Benchmark for Hg4As2O7 (Pnma)

Volume
- calculated, r2SCAN meta-GGA: 17.36 Å³/atom
- experiment: 16.95 Å³/atom (diffraction)